DFT-PBEsol gives CHfTi [#12] an atomic volume of 14.6 Å3/atom.

DFT (r2SCAN) gives the (3 1 1) face of C15 Laves phase TaV2 a workfunction of 4.05 eV.

DFT (r2SCAN) predicts that N8Sc7Zr [#225] has an atomic volume of 11.4 Å3/atom.

DFT (r2SCAN) gives the dilute limit of Nb doping in CSiTi2 MAX phase a Nb solution energy E_sol of -1.09 eV, a heat of solution of niobium at its solubility limit of 0.22 eV and a ΔV per Nb atom of 2.0 Å^3.

DFT (r2SCAN) predicts that cubic perovskite O3SrTa [#221] has a formation energy per atom of -3.13 eV per atom.

PBE0 gives Ba8O32ScSr23 [#123] an atomic volume of 18.0 Å3/atom.

hybrid DFT (HSE06) predicts that Al2MgO4 [#14] has a calculated minimum direct band gap of 5.81 eV.

DFT (r2SCAN) predicts that Mn12Nd [#119] (remark: 4f moments left out; the magnetic order is undecided) has a total magnetic moment per atom of 0.00 Bohr magnetons per atom.

r2SCAN+rVV10 gives Ga3Sc5 [#140] a formation energy per atom of -0.59 eV per atom. Experiment gives Ga3Sc5 (P63/mcm) a formation enthalpy of -475.2 kJ/mol (powder, 298 K, direct synthesis calorimetry).

DFT (r2SCAN) predicts that interstitial F in Sc2Zn3Ga3 [Pmmm] has an effective volume of one added fluorine atom of 17.8 Å^3 and a change in total magnetization of the cell upon insertion of one F atom of 0.00 μB.

r2SCAN+rVV10 predicts that an iron interstitial (Fe_i) in MgTe5Zn4 [#156] (remark: with one Zn atom pushed out of its site) has an effective volume of one added iron atom of 2.3 Å^3.

r2SCAN+rVV10 gives AgErTe2 [#113] a D_calc of 7.71 g/cm³ and a decomposition energy ΔE_d (compound minus competing phases) of 0 meV/atom. In the lab, it shows a density of 7.6 g/cm³ (tetragonal, AgGdTe2 type, single crystal, X-ray).

DFT (r2SCAN) predicts that the (10-10) surface of NiAs-type PtSn [P63/mmc] has a workfunction of 4.45 eV.

DFT (r2SCAN) gives AlRuTi2 [#123] (remark: the magnetic order is undecided) a total magnetic moment per atom of 0.00 Bohr magnetons per atom.

r2SCAN+U gives spinel Co3O4 a total magnetic moment per atom of 0.00 Bohr magnetons per atom.

r2SCAN+rVV10 predicts that O8P2RbTa [#12] has a shear modulus of elasticity of 26 GPa and a Young's modulus of 63 GPa.

DFT (r2SCAN) gives the (1 0 -1) face of Ni5O6 [#12] a valence band maximum below the vacuum level of 5.28 eV.

DFT (r2SCAN) predicts that hcp Al has a shear modulus of elasticity of 29 GPa and a Young's modulus of 80 GPa. In the lab, Al (Fm-3m) shows a shear modulus of 26 GPa (bulk) and a Young's modulus of 72 GPa (pure, soft).

r2SCAN, against HSE06's band edges gives an iron dopant on a tin site (FeSn) in In2O6SnZn [#146] a position of the defect's donor level below E_CBM of 1.01 eV, an acceptor transition level relative to the valence band maximum of 2.07 eV and a depth of the deepest CTL from the closest band edge of 1.01 eV.

DFT (r2SCAN) gives interstitial He in ZrNb5C4 [C2/m] a binding energy of a single interstitial He atom of -2.91 eV, an effective volume of one added helium atom of 4.3 Å^3 and a change in total magnetization of the cell upon insertion of one He atom of 0.00 μB.

RPBE predicts that the (2 2 1) face of Be5Co3 [#65] has a RPBE adsorption energy of H of -0.70 eV, an adsorption energy of OH calculated with the RPBE functional of -1.07 eV and a RPBE-calculated ΔE_ads(H) − ΔE_ads(OH) of 0.37 eV.

DFT (r2SCAN) predicts that the (11-20) face of KSbZn [#194] has a surface energy per unit area of 0.47 J/m^2.

G0W0 with spin-orbit coupling gives AlBiO6Te [#163] a calculated band gap of 4.07 eV.

r2SCAN+U predicts that a neutral manganese vacancy (VMn) in MnO6Se2Sr [#14] has a vacancy-induced change in total magnetic moment of 3 μB.

HSEsol predicts that Hg7Se32SiZn24 [#8] has an atomic volume of 23.7 Å3/atom.

DFT (r2SCAN) gives Ca3CuPd [#146] a D_calc of 3.66 g/cm³, a decomposition energy ΔE_d (compound minus competing phases) of 19 meV/atom, an E_coh of 3.20 eV per atom and a DOS(E_F) of 0.47 per eV per atom.

hybrid DFT (HSE06) predicts that Ag2CdSiSeS3 [Cm] has a calculated minimum direct band gap of 2.00 eV.

DFT (r2SCAN) gives GaIrTi6 [#200] a total magnetic moment per atom of 0.46 Bohr magnetons per atom.

hybrid DFT (HSE06) predicts that Mg3BiSb [P3m1] has a calculated minimum direct band gap of 1.03 eV.

DFT (r2SCAN) predicts that CdInLi2 [#216] has an atomic volume of 19.0 Å3/atom.

DFT (r2SCAN) predicts that alpha-Na2O3Pt has a formation energy per atom of -1.35 eV per atom.

DFT-PBEsol gives the (3 1 2) face of AlHf2 [#140] a surface energy per unit area of 2.01 J/m^2.